We ran PBE+D3 on calcite-type magnesium carbonate and found that its isotropic shear modulus is 66.3 GPa, its isotropic Young's modulus is 165 GPa, its isotropic Poisson's ratio is 0.246, its elastic constant C11 is 248 GPa, its elastic constant C12 is 70.0 GPa and its elastic constant C13 is 55.7 GPa. In the lab, it shows a shear modulus of 68 GPa (magnesite), a Young's modulus of 169.7 GPa (magnesite), a Poisson's ratio of 0.25, a C11 of 259 GPa (magnesite), a C12 of 82.9 GPa (Brillouin spectroscopy) and a C13 of 58.8 GPa (ultrasonic).
When cadmium ferrite (CdFe2O4) is calculated with PBE+D3 (remark: in its own antiferromagnetic order), the magnetic moment is 0.00 μB per atom.